GaAl2As2Sb (Imm2) by PBEsol+D3(BJ) → computed largest E_g near the Fermi energy 1.031 eV, computed E_gap (HOMO-LUMO) 1.031 eV
Sn2Ge2SeTe3 (R3m), neutral Se vacancy, 32-atom cell by LDA → computed largest E_g near the Fermi energy 0.276 eV
CdSiAsP (I212121, No. 24) by r²SCAN → computed largest E_g near the Fermi energy 1.497 eV, computed E_gap (HOMO-LUMO) 1.497 eV
CaInO2Cl (C2/m, No. 12), neutral indium vacancy, 30-atom cell by HSE06 → computed largest E_g near the Fermi energy 1.847 eV, computed E_gap (HOMO-LUMO) 1.659 eV, net spin magnetic moment per cell 3 μ_B, largest atomic spin magnetic moment 0.730 μ_B
La2NiO4 (lanthanum nickel oxide) (Cmce, No. 64), barium atom occupying a lanthanum lattice site, 12.5% Ba by PBE0 (remark: doubtful: the run may have ended in a false, metastable or unconverged electronic or spin state) → computed largest E_g near the Fermi energy 0.648 eV, computed E_gap (HOMO-LUMO) 0.000 eV; vs observed: undoped La2NiO4 (Cmce): band gap 4.0 eV (charge-transfer gap from optical and X-ray absorption spectra)
ScAl4N5 (Cm), O substituting for N (site 4 of 5), 1 in 15 by PBEsol → computed largest E_g near the Fermi energy 2.848 eV, computed E_gap (HOMO-LUMO) 0.000 eV; vs observed: Al0.8Sc0.2N (alloy, P63mc): band gap 5.0 eV (film, absorption edge from spectroscopic ellipsometry)
Mg3Cd2HgS6 (magnesium cadmium mercury sulfide) (P3m1, No. 156), gallium atom occupying a mercury lattice site, 1 in 4 by HSE06 → computed largest E_g near the Fermi energy 1.977 eV, computed E_gap (HOMO-LUMO) 0.000 eV
3R beta-CuCNS, aluminum atom occupying a copper lattice site, 1 in 8 by HSE06 → computed largest E_g near the Fermi energy 1.272 eV, computed E_gap (HOMO-LUMO) 1.272 eV; vs observed: undoped CuCNS (beta, hexagonal (rhombohedral), R3m): band gap 3.6 eV (powder, UV-visible absorption)
titanite-type CaGe2O5 (C2/c), Si substituting for Ge (6-fold site), 1 in 8 by MS-PBEl → computed largest E_g near the Fermi energy 3.287 eV, computed E_gap (HOMO-LUMO) 3.287 eV
Li3HTeO4 (P21/m), neutral Li-on-Te antisite, 36-atom cell by HSE06+D3(BJ) (remark: doubtful) → computed largest E_g near the Fermi energy 2.496 eV
cubic TiS2 (Fd-3m) by B1WC → computed largest E_g near the Fermi energy 0.361 eV, computed E_gap (HOMO-LUMO) 0.361 eV; vs observed: TiS2 (P-3m1): band gap 0.3 eV (give or take 0.1, an indirect gap, at an unstated temperature, by angle-resolved photoemission, on a nearly stoichiometric sample)
chalcopyrite copper aluminium disulphide (I-42d, No. 122), iridium atom occupying an aluminum lattice site, 1 in 8 by r2SCAN0 (remark: doubtful: the run may have ended in a false, metastable or unconverged electronic or spin state) → computed largest E_g near the Fermi energy 0.976 eV, computed E_gap (HOMO-LUMO) 0.000 eV; vs observed: undoped CuAlS2 (chalcopyrite, I-42d): band gap 3.5 eV (direct)
gamma-magnesium orthogermanate by evGW0@r2SCAN → computed largest E_g near the Fermi energy 6.426 eV, computed E_gap (HOMO-LUMO) 6.426 eV; vs observed: Mg2GeO4 (spinel, Fd-3m): optical gap 5.1 eV (film, spectroscopic ellipsometry)
B20 ruthenium monosilicide by HSE06 → computed largest E_g near the Fermi energy 0.782 eV, computed E_gap (HOMO-LUMO) 0.782 eV; vs observed: band gap 0.26 eV (electrical transport)
Sr2FeAsO6 (I4/m) by r2SCANh (remark: not the ground state) → computed largest E_g near the Fermi energy 2.459 eV, computed E_gap (HOMO-LUMO) 2.459 eV, largest atomic spin magnetic moment 4.116 μ_B
KLiPdCl6 (potassium lithium palladium chloride) (P312, No. 149), fluorine atom occupying a chlorine lattice site, 1 in 36 by HSE06 → computed largest E_g near the Fermi energy 2.735 eV, computed E_gap (HOMO-LUMO) 2.735 eV